Formula; Symmetry; System; measured; Method; V/N [Å3/atom]
Ba6STeSe4; C2/m; -; -; PET-MAD-S 1.6 (machine-learned potential); 37.0
cubic RuRhP; No. 216; -; -; PET-OMAD-S (machine-learned potential); 13.7
cubic Ba₂LuAsO₆; No. 225; -; -; PBEsol; 13.3
orthorhombic AlPS₄; No. 23; -; AlPS4 (P222): volume 23.99 Å³/atom (diffraction); rev-vdW-DF2; 24.1
cubic Rb₂SiF₆; -; -; -; PET-OMAD-S (machine-learned potential); 16.6
monoclinic ordered Sn₀.₂₅Ge₁.₇₅C; No. 5; -; -; PET-MAD-S 1.6 (machine-learned potential); 15.7
wolframite-type GaTaO₄; -; +1% uniaxial strain parallel to [100]; -; PBEsol; 10.6
M'-type GdTaO₄; -; -2% equibiaxial strain in (001); unstrained GdTaO4 (P2/c): volume 12.61 Å³/atom (diffraction); HSE06; 12.3